tetragonal Mg-Sc-In compound MgScIn6 (#123) by PET-OMat-S (machine-learned potential) -> elastic stiffness constant C44 14.94 GPa, Poisson's ratio (Voigt–Reuss–Hill average) 0.376, longitudinal wave speed cL in a polycrystal 3.201 km s⁻¹, transverse elastic wave velocity in the polycrystal 1.426 km s⁻¹, Debye temperature from elastic constants 165.6 K
tetragonal Nb-V-Pd compound Nb2VPd12 (#87) by SevenNet-0 (machine-learned potential) -> elastic stiffness constant C44 63.43 GPa, Poisson's ratio (Voigt–Reuss–Hill average) 0.403, longitudinal wave speed cL in a polycrystal 4.571 km s⁻¹, transverse elastic wave velocity in the polycrystal 1.840 km s⁻¹, Debye temperature from elastic constants 249.0 K
Ni7Pb (P-6m2) by SevenNet-0 (machine-learned potential) -> elastic stiffness constant C44 49.94 GPa, Poisson's ratio (Voigt–Reuss–Hill average) 0.359, longitudinal wave speed cL in a polycrystal 4.587 km s⁻¹, transverse elastic wave velocity in the polycrystal 2.148 km s⁻¹, Debye temperature from elastic constants 311.8 K
rhombohedral Sb2S2Se (#166) by PET-OMat-S+D3(BJ) (machine-learned potential) -> elastic stiffness constant C44 19.44 GPa, Poisson's ratio (Voigt–Reuss–Hill average) 0.301
tetragonal ordered ZnS0.25Se0.25Te0.5 (#121) by PET-MAD-S 1.6 (machine-learned potential) -> elastic stiffness constant C44 36.24 GPa, Poisson's ratio (Voigt–Reuss–Hill average) 0.288, longitudinal wave speed cL in a polycrystal 4.159 km s⁻¹, transverse elastic wave velocity in the polycrystal 2.269 km s⁻¹, Debye temperature from elastic constants 258.7 K
tetragonal Ta-V compound Ta4V (#87) by PET-OMat-S (machine-learned potential) -> elastic stiffness constant C44 29.99 GPa, Poisson's ratio (Voigt–Reuss–Hill average) 0.415, longitudinal wave speed cL in a polycrystal 3.922 km s⁻¹, transverse elastic wave velocity in the polycrystal 1.492 km s⁻¹, Debye temperature from elastic constants 194.5 K
InAl4Sb2As3 (I-4m2) by SevenNet-0 (machine-learned potential) -> elastic stiffness constant C44 26.17 GPa, Poisson's ratio (Voigt–Reuss–Hill average) 0.322, empirical-model Hv 3.254 GPa, longitudinal wave speed cL in a polycrystal 4.404 km s⁻¹, transverse elastic wave velocity in the polycrystal 2.257 km s⁻¹, Debye temperature from elastic constants 250.5 K
tetragonal Co-Pt-Cu compound Co3Pt4Cu (#123) by MACE-MPA-0 (machine-learned potential) -> elastic stiffness constant C44 118.6 GPa, Poisson's ratio (Voigt–Reuss–Hill average) 0.308, longitudinal wave speed cL in a polycrystal 4.749 km s⁻¹, transverse elastic wave velocity in the polycrystal 2.501 km s⁻¹, Debye temperature from elastic constants 348.7 K
rock-salt InP by LDA -> elastic stiffness constant C44 30.77 GPa, Poisson's ratio (Voigt–Reuss–Hill average) 0.292, longitudinal wave speed cL in a polycrystal 4.937 km s⁻¹, transverse elastic wave velocity in the polycrystal 2.676 km s⁻¹, Debye temperature from elastic constants 327.5 K; vs observed: InP (F-43m): Poisson's ratio = 0.292 (isotropic average of measured elastic constants), longitudinal speed of sound = 5.16 km/s, Debye temperature = 321 K; InP (zincblende, F-43m): transverse speed of sound = 3.1 km/s (300 K)
trigonal Ce2S2Te (#164) by GGA-PBEsol -> elastic stiffness constant C44 38.99 GPa, highest spin magnetic moment among all atomic sites 0.914 μB, Poisson's ratio (Voigt–Reuss–Hill average) 0.293, longitudinal wave speed cL in a polycrystal 4.027 km s⁻¹, transverse elastic wave velocity in the polycrystal 2.179 km s⁻¹, Debye temperature from elastic constants 240.9 K
tetragonal Nb-Ru-Ni-Al compound Nb4Ru2NiAl9 (#99) by PET-OMat-S (machine-learned potential) -> elastic stiffness constant C44 81.31 GPa, Poisson's ratio (Voigt–Reuss–Hill average) 0.322, longitudinal wave speed cL in a polycrystal 6.149 km s⁻¹, transverse elastic wave velocity in the polycrystal 3.154 km s⁻¹, Debye temperature from elastic constants 422.0 K
cubic Mg-Zr-Pd-Ag compound MgZrPdAg (#216) by GGA-PBEsol -> elastic stiffness constant C44 46.23 GPa, Poisson's ratio (Voigt–Reuss–Hill average) 0.368, longitudinal wave speed cL in a polycrystal 4.618 km s⁻¹, transverse elastic wave velocity in the polycrystal 2.111 km s⁻¹, Debye temperature from elastic constants 271.7 K